Task: estimate the PBEsol result for SnMgSr (Pnma).
Answer: volume 28.7 Å³ per atom
In experiments on it, the volume is 29.35 Å³/atom (diffraction).